Simulation summary

Crystal	Space group	Method	Mean atomic volume [Å^3/atom]	experiment
tetragonal silver gallium sulfide	-	PET-OMat-S (machine-learned potential)	22.1	volume = 21.30 Å³/atom (diffraction)
ScAlO3 (scandium aluminate)	C2/m, monoclinic	SevenNet-l3i5 (machine-learned potential)	11.6	ScAlO3 (Pnma): volume = 9.30 Å³/atom (diffraction)
HfZrTi2O8	Pm, monoclinic	MACE-MPA-0+D3(BJ) (machine-learned potential)	18.2	-
AuIn2	Fm-3m	PBEsol	23.2	volume = 22.91 Å³/atom (diffraction)
AuAg3	C2/m, monoclinic	MACE-MPA-0 (machine-learned potential)	18.0	-
Ga5P3As2	R3m	r2SCAN	21.2	-
InGaAlN3	P3m1, trigonal	PBE	12.8	-
Mg3Ag5	C222, orthorhombic	PBEsol	17.3	-
Pd5Pt3	I4/mmm, tetragonal	PET-OMat-S (machine-learned potential)	15.3	-
MnVP2	Pmn21	PET-OMat-S (machine-learned potential)	12.8	-
TiO2	P3121	PBEsol	19.7	TiO2 (P42/mnm): volume = 10.38 Å³/atom (diffraction)
wurtzite CdS	P63mc	SevenNet-l3i5 (machine-learned potential)	26.2	volume = 25.12 Å³/atom (diffraction)
NiPt3Si4	Pm, monoclinic	PBEsol	14.1	-
InGa2Al2Sb5	R3m, rhombohedral	MACE-MPA-0+D3(BJ) (machine-learned potential)	29.9	-
ZrTa3C4	P2_1/m, monoclinic	PBE	11.6	-
Ca6As2I3Br3	P-4m2, tetragonal	PBEsol	30.9	-
MgZn5O6	P31m, trigonal	PBEsol	11.9	-
In5As2Sb3	I-4m2, tetragonal	PBE	33.7	-
Ba2SrCo3O6	C2	LDA	14.7	-
HfPtSi	Pnma, orthorhombic	PBEsol	15.8	volume = 15.91 Å³/atom (diffraction)
NiCuAl2	P4/mmm, tetragonal	PBEsol	12.3	-
GaAl3InSb5	Cm	r2SCAN	30.5	-
SrCdF4	P4/mmm	PET-MAD-S 1.6 (machine-learned potential)	14.5	-
Nb5Te4	I4/m, tetragonal	PET-MAD-S 1.6 (machine-learned potential)	22.3	volume = 21.63 Å³/atom (diffraction)
AlInN2	R3m, rhombohedral	PBEsol	12.9	-
In2Ga3ScN6	Pm, monoclinic	MACE-MPA-0 (machine-learned potential)	13.6	-
W3Al	Immm, orthorhombic	PET-MAD-S 1.6 (machine-learned potential)	15.6	-
CaSbAsO6	P312, trigonal	r2SCAN	12.5	-
In2GaN3	Cmc21	PET-OMat-S (machine-learned potential)	14.5	-
Ge3Si	R3m, rhombohedral	PET-MAD-S 1.6 (machine-learned potential)	22.1	-
Al4NAs2P	Pmm2, orthorhombic	r2SCAN	18.3	-
rock salt scandium nitride	Fm-3m, cubic	r2SCAN	11.5	volume = 10.94 Å³/atom (diffraction)